| crystal | symmetry | case | functional | remark | calculated electronic band gap [eV] | experiment |
|---|---|---|---|---|---|---|
| B5AlN4P2 | R3 | (0001)-plane biaxial strain: +1%, cell clamped out of plane | hybrid DFT (HSE06) | - | 3.4 | - |
| CdHg4SeTe4 | Imm2 | (001)-plane biaxial strain: -3%, cell clamped out of plane | r2SCANh | - | 0.3 | - |
| Rb2CsNbO4 | Fmm2 | - | DFT (LDA) | - | 3.3 | - |
| CuHg2GaSe3S | Cm | ordered Cm structure with 67% unlike-atom pairs | DFT-PBEsol | - | 0.0 | - |
| VMn2Si | P4/mmm | - | DFT (r2SCAN) | doubtful | 0.0 | - |
| Pb2Se3 | R-3c | - | DFT (LDA) | - | 0.0 | - |
| Mo3S2Se4 | Cm | - | HSE06+D3(BJ) | - | 1.4 | - |
| Fe2CuCo2NiGa2 | P-4m2 | - | AM05+SOC | - | 0.0 | - |
| Ga2In2B2AsSb5 | Pmm2 | at 4.5 GPa | hybrid DFT (HSE06) | - | 0.5 | - |
| Nb6AgAu3 | Amm2 | - | r2SCAN+SOC | - | 0.0 | - |
| BaSrCl4 | P4/mmm | - | hybrid DFT (HSE06) | - | 6.5 | - |
| AsTlF6 | R-3 | - | ωB97X | - | 6.9 | - |
| MnGaNO | Pca21 | - | vdW-DF-cx | not the ground state; doubtful: the gap is so narrow that the bands may be crossed or inverted | 0.1 | - |
| ordered Ga0.5Al0.5N | Pmm2 | - | DFT (r2SCAN) | - | 3.3 | - |
| PdGeS2Se | C2/m | +1.5% biaxial strain in the (010) plane, other dimensions held | hybrid DFT (HSE06) | - | 2.1 | - |
| tetradymite (Bi2Te2S) | - | [1-100], [0001] shear strain component = +6.75% | HSE06+D3 | - | 0.7 | unstrained Bi2Te2S (R-3m): band gap = 0.22 eV (polycrystal, from the Seebeck coefficient against temperature) |
| Cs2InH5 | P4/mmm | - | DD-RSH-CAM | - | 3.6 | - |
| Cr5B3 | I4/mcm | [001], [100] shear strain component = +1.12% | hybrid DFT (HSE06) | - | 0.0 | unstrained Cr5B3 (I4/mcm): band gap = 0 eV (metallic, no gap) |
| MnPt9Au2 | P4/mmm | -0.75% (100) biaxial strain | optB88-vdW | - | 0.0 | - |
| Pb3Ge3Si2 | R3m | on the lattice of Sn3Ge3Si2 | EV93 | - | 0.0 | - |
| VSn2Pt2Te10 | P-3m1 | - | TASK | - | 0.0 | - |
| Na2H16SO12 | P-1 | +1.5% biaxial strain in the (001) plane | rVV10 | - | 4.8 | - |
| TiPdNiGa | F-43m | - | DFT (LDA) | - | 0.0 | - |
| Mn2NiSn | P4/mmm | - | HISS | doubtful: it relaxed to a cell whose proportions differ from the given one's by over 8% | 0.0 | - |